Simulation summary

Crystal & Symmetry & Case & Functional & Remark & Result & experiment \\
\hline
monoclinic lanthanum monosilicate & - & bismuth replacing silicon, 1/4 substitution & r2SCAN+D3(BJ)-ATM & - & substitution energy 8.39 eV & - \\
YInSe$_{3}$ & P3m1, trigonal & tellurium replacing selenium (next to 1 In), 1/27 substitution & N12 & doubtful: it includes the strain energy of another functional's geometry & substitution energy 0.77 eV & - \\
Ca$_{2}$GeP$_{2}$ (100) & Cmc2$_{1}$, orthorhombic & 7.6-Å-thick slab & r2SCAN+D3(BJ) & - & ionization potential 3.32 eV & - \\
tetragonal K$_2$MoRbSe$_4$ & I-42m, No. 121 & - & MACE-MPA-0 (machine-learned potential) & doubtful: the cell and its end members may not have kept one structure & energy of mixing from K3MoSe4 and Rb3MoSe4 in the I-43m structure -0.483 meV/atom & - \\
hexagonal triberyllium dinitride (10-10) & - & 7.4-Å-thick slab & N12-SX & - & electron affinity 1.59 eV & - \\
GaAlO$_{3}$ & Cm, monoclinic & - & r2SCAN-L & - & calculated widest gap near the Fermi level 3.328 eV; calculated gap between filled and empty levels 3.328 eV & GaAlO3 (alloy, R-3c): band gap = 6.45 eV (film, XPS energy-loss onset) \\
Ti$_{6}$Al$_{7}$ & R-3m, rhombohedral & zinc replacing aluminum (6-fold site), 1/28 substitution & hybrid DFT (HSE06) & doubtful: it includes the strain energy of another functional's geometry & substitution energy 0.23 eV & - \\
ordered Sn$_{0.375}$Ge$_{0.25}$Si$_{0.375}$ & Pmm2, orthorhombic & - & rSCAN & - & calculated gap between filled and empty levels 0.000 eV & - \\
Cs$_{6}$Ag$_{3}$AuI$_{2}$ & C2, monoclinic & - & WC & doubtful & mean electron mass 0.70 electron masses & - \\
V$_{4}$C$_{2}$Si & Cmcm, orthorhombic & germanium replacing silicon, 1/6 substitution & DFT (PBEsol) & - & substitution energy 0.45 eV & - \\
Mn$_{4}$Al$_{13}$Si$_{4}$ & I-4m2, tetragonal & copper replacing manganese, 1/8 substitution & DFT (r2SCAN) & doubtful: the cells may be in different spin or electronic states, so their differences needn't come from the stated change & lattice constant a 7.633 Å; lattice constant c 10.78 Å; change in volume per atom 1.830 % & - \\
Mg4PdAu2 & R-3m & - & r2SCAN+SOC & - & volume 18.5 Å³ per atom & - \\
IrCo2Ni2Al5 & P4mm & (110) surface, 4.1 Å film & DFT (PBEsol) & - & spin polarisation near the Fermi level -20.63 %; largest spin moment on one atom 0.518 μB & - \\
Ti$_{3}$AlN$_{2}$ MAX phase & - & neutral titanium vacancy (6-fold site), 48-atom simulation cell & vdW-DF2 & - & density of states within about 0.4 eV of the Fermi level 0.474 states/eV per atom & - \\
ordered ScTa$_{0.5}$Nb$_{0.5}$O$_{4}$ & C2, monoclinic & neutral scandium vacancy (site 1 of 2), 24-atom simulation cell & DFT (LDA) & doubtful: the moment doesn't fit the electron count, so bands are partly filled on this k-mesh & net spin moment of the cell 1.545 μB; largest spin moment on one atom 0.423 μB & - \\
Ni$_{3}$CuAl$_{3}$ & R3m, rhombohedral & - & DFT (PBEsol) & - & density of states within about 0.2 eV of the Fermi level 0.937 states/eV per atom & - \\
lead(II) metasilicate & Pm-3m, cubic & - & MACE-MPA-0 (machine-learned potential) & - & longitudinal speed of sound in a polycrystal 5.238 km/s; transverse speed of sound in a polycrystal 2.820 km/s; elastic Debye temperature 425.1 K & - \\
zinc metasilicate & Ibam, orthorhombic & gallium replacing silicon, 1/12 substitution & MACE-MPA-0 (machine-learned potential) & - & substitution energy 4.37 eV & - \\
AuZn$_{5}$ (010) & P2$_{1}$/m, monoclinic & 12.0-Å-thick slab & HSE12s & - & calculated band gap 0.00 eV & - \\
Cd3Zn2S3Se2 & Imm2 & (100) surface, 8.1 Å film & HISS & - & calculated smallest direct gap 2.892 eV & - \\
K2HgGeSe4 & I-42m & (100) surface, 4.0 Å film & DFT (r2SCAN) & - & ionization potential 5.53 eV & - \\
hexagonal InGaO$_{3}$ & P6$_{3}$/mmc, hexagonal & vanadium replacing gallium, 1/6 substitution & MS1 & doubtful: it includes the strain energy of another functional's geometry & substitution energy -1.05 eV & - \\
Ti$_{3}$Si$_{4}$C$_{7}$ & R3m, rhombohedral & - & hybrid DFT (HSE06) & - & calculated widest gap near the Fermi level 1.512 eV; calculated gap between filled and empty levels 1.512 eV & - \\
In$_{3}$PSb$_{2}$ & P-3m1, trigonal & - & WC & - & density of states within about 0.4 eV of the Fermi level 0.497 states/eV per atom & - \\